With DFT-HSE06, we obtain for monoclinic Sr<sub>5</sub>Nb<sub>2</sub>O<sub>10</sub> (strontium niobium oxide) [Pc] a calculated band-gap energy of 4.13 eV.

Calculations on hexagonal ScAl<sub>2</sub>Te<sub>4</sub> (scandium aluminum telluride) [P6<sub>3</sub>mc] with DFT-HSE06 yield a calculated band-gap energy of 0.00 eV.

With QSGW, we obtain for chalcopyrite AgGaTe<sub>2</sub> a calculated band-gap energy of 1.64 eV. In experiments on AgGaTe2 (I-42d), the band gap is 1.32 eV (chalcopyrite, direct).

Calculations on rhombohedral Ag<sub>2</sub>SeTe<sub>2</sub> [R-3m] with DFT-HSE06 yield a calculated band-gap energy of 0.00 eV.

With DFT-r2SCAN, we obtain for rhombohedral AsS<sub>2</sub>TlZr<sub>2</sub> [R-3m] a calculated band-gap energy of 0.00 eV.

Calculations on trigonal Bi<sub>2</sub>MgO<sub>6</sub> (bismuth magnesium oxide) [P-31m] with DFT-HSE06 yield a calculated band-gap energy of 1.87 eV. Experiment gives Bi2MgO6 (trirutile, P42/mnm) a band gap of 1.66 eV (powder, UV-Vis diffuse reflectance).

With DFT-HSE06, we obtain for CsNaSe2 [P63/mmc] a calculated band-gap energy of 1.49 eV.

With G0W0 with spin-orbit coupling, we obtain for monoclinic CaGa<sub>2</sub>O<sub>4</sub> a calculated band-gap energy of 5.53 eV.